First-principles data

Formula	Space group	System	Functional	Remark	Result	experiment
rhombohedral Pb4GeS4Se	R3m, no. 160	-	LDA	-	energy of formation -0.53 eV/atom	-
GaAlB3N5	R3m	+1.5% biaxial strain in the (0001) plane, other dimensions held	PBEsol	without LO-TO splitting	top optical phonon 1201 cm-1	-
tetragonal Nb4Rh4Ga2BiSb	I-4, no. 82	-	r2SCAN+rVV10	-	volume 18.7 Å³/atom	-
hexagonal YPdAl	-	-	PBEsol	-	density 6.357 g/cm³; mean distance to the nearest neighbour 2.753 Å; mean distance from the Pd site to its 9 nearest neighbours 2.823 Å	-
hcp Ag	P63/mmc	-	PET-OMat-S (machine-learned potential)	without LO-TO splitting	top optical phonon 158 cm-1	-
monoclinic Ba2HgS2Br2	C2/m, no. 12	-	PBEsol	-	shear modulus (Hill average) 4.18 GPa; Young's modulus (Hill average) 11.28 GPa; highest zone-centre vibration of the computed cell 368.4 cm⁻¹; Poisson's ratio (Hill average) 0.350; longitudinal speed of sound in a polycrystal 1.992 km/s; transverse speed of sound in a polycrystal 0.956 km/s	-
HfPtAu2	P4/mmm	-	PBEsol	-	volume 17.3 Å³/atom	-
rhombohedral Cd4MgS3Te2	R3m, no. 160	-	rev-vdW-DF2	doubtful: it includes the strain energy of another functional's geometry	energy of formation -0.69 eV/atom	-
tetragonal lutetium orthotantalate (LuTaO4)	I41/a, no. 88	-	N12	-	mean electronic relative permittivity 4.488; long-wavelength refractive index (mean over directions) 2.118; birefringence (extraordinary less ordinary index) -0.059	LuTaO4 (M'-type fergusonite, P2/a, P2/c): electronic permittivity = 4.18 (ceramic, 300 K, infrared reflectivity fit)
Cd2SeTe	I-42d	-	SevenNet-0+D3(BJ) (machine-learned potential)	without LO-TO splitting	top optical phonon 176 cm-1	-
cubic Ca3GeO5	P-43m, no. 215	-	HSE06	-	energy of formation -2.60 eV/atom	-
orthorhombic Nb-Mo-Pt-Ag compound NbMo5PtAg	Pmm2, no. 25	-	PET-MAD-S 1.6 (machine-learned potential)	-	volume 15.9 Å³/atom	-
chalcopyrite CuGaSe2	I-42d	+0.8% uniaxial strain along [100]	PBEsol	-	energy relative to the unstrained cell 0.230 meV/atom; uniaxial stress, positive in tension 0.432 GPa	-
ε-InSe	P-6m2	+1.5% uniaxial strain along [11-20], other dimensions held	LDA	-	energy relative to the unstrained cell 1.276 meV/atom; uniaxial stress, positive in tension 1.016 GPa	-
orthorhombic bismuth indate (BiInO3)	Pmc21, no. 26	-	LDA	doubtful: it includes the strain energy of another functional's geometry	energy of formation -1.66 eV/atom	-
anti-K2NiF4-type Ca4Bi2O	-	-	r2SCAN+D3(BJ)-ATM	-	volume 26.0 Å³/atom	-